Calculated properties

Q: What does r²SCANh give for lithium tellurate (#91)?
A: The ε(0) is 8.4.

Q: What does r²SCAN0 give for thallium calcium oxide (Tl4Ca3O9) (#8)?
A: The ε(0) is 21.9.

Q: What does DFT (r2SCAN) give for barium bismuth oxide (Ba5Bi2O2) (#123)?
A: The ε(0) is 40.6.

Q: What does DFT (r2SCAN) give for Cs1 K2 O8 P2 Sc1 (#164)?
A: The ε(0) is 9.3.

Task: estimate the r²SCANh result for Be1 Cd1 P4 Si2 (#82).
Answer: ε(0) 10.6

Task: estimate the DFT (r2SCAN) result for zinc orthosilicate (#122).
Answer: ε(0) 8.9
When Zn2SiO4 (willemite) is measured, the static permittivity is 6.6 (ceramic, millimeter-wave frequency).

Q: What does hybrid DFT (HSE06) give for stannite Cu2CdSiTe4 (I-42m)?
A: The ε(0) is 10.9.

Task: estimate the r²SCANh result for tetragonal caesium azide (#140).
Answer: ε(0) 5.7

Task: estimate the HSEsol result for S3 Te1 Zn4 (#31).
Answer: ε(0) 8.8

Q: What does r²SCAN, with HSE06's ε∞ give for titanium vanadium oxide (Ti2V2O7) (#2)?
A: The ε(0) is 28.5.

Task: estimate the DFT (r2SCAN) result for zinc vanadium oxide (Zn4V2O9) (#4).
Answer: ε(0) 12.8

Q: What does r²SCAN+U, with HSE06's ε∞ give for gadolinium titanium oxide (Gd7Ti8O26) (#1)?
A: The ε(0) is 42.9.

Q: What does r²SCAN+U, with HSE06's ε∞ give for ZnFeRhO4 (Imma)?
A: The ε(0) is 13.4.

Q: What does r²SCANh give for Li2GeN2 (P21/c)?
A: The ε(0) is 26.0.

Task: estimate the r²SCANh result for BT4 (#59).
Answer: ε(0) 42.8
Experiment gives it a static permittivity of 37 (at 10 GHz).

Task: estimate the r²SCAN+D4 result for Ge1 Se3 Si1 (#12).
Answer: ε(0) 10.0

Task: estimate the DFT (r2SCAN) result for Cd1 Cu2 S2 Se2 Si1 (#5).
Answer: ε(0) 10.3

Q: What does r²SCAN+U, with HSE06's ε∞ give for Ba2 H6 Ni1 O6 (#14)?
A: The ε(0) is 12.1.

Task: estimate the DFT (r2SCAN) result for barium zinc oxide (#152).
Answer: ε(0) 13.6

Task: estimate the r²SCAN+rVV10, with HSE06's ε∞ result for potassium sodium gadolinium bromide (KNa2GdBr6) (#146).
Answer: ε(0) 6.0

Q: What does HSE06+D3 give for Ga2 Ge1 Te1 (#122)?
A: The ε(0) is 14.5.

Task: estimate the B3LYP result for Ag2 Cd1 S3 Si1 Te1 (#8).
Answer: ε(0) 10.1

Q: What does r²SCAN+rVV10 give for thallium mercury tin sulfide (Tl2HgSnS4) (#121)?
A: The ε(0) is 30.3.

Q: What does DFT (r2SCAN) give for lithium copper oxide (LiCuO) (#139)?
A: The ε(0) is 7.9.

Task: estimate the DFT (r2SCAN) result for Ag2 Ge1 S4 Zn1 (#31).
Answer: ε(0) 9.0

Task: estimate the DFT (r2SCAN) result for Ag1 Cd1 Cu1 Se4 Si1 (#82).
Answer: ε(0) 11.1

Task: estimate the r²SCAN+U, with HSE06's ε∞ result for scandium chromite (#62).
Answer: ε(0) 19.3

Task: estimate the hybrid DFT (HSE06) result for barium lead cerium oxide (Ba2PbCeO6) (#148).
Answer: ε(0) 32.6

Q: What does r²SCAN+rVV10 give for chalcopyrite GaAlAs2 (#122)?
A: The ε(0) is 11.6.

Task: estimate the r²SCAN+U+rVV10, with HSE06's ε∞ result for alpha-MnMoO4 (C2/m).
Answer: ε(0) 8.4
In experiments on MnMoO4 (C2/m), the static permittivity is 9.32 (polycrystal, 97% dense, microwave dielectric measurement).

Q: What does DFT-PBEsol give for potassium scandium vanadium oxide (K3ScV2O8) (#164)?
A: The ε(0) is 14.9.

Q: What does DFT (r2SCAN) give for Al2 O7 Si2 (#15)?
A: The ε(0) is 6.4.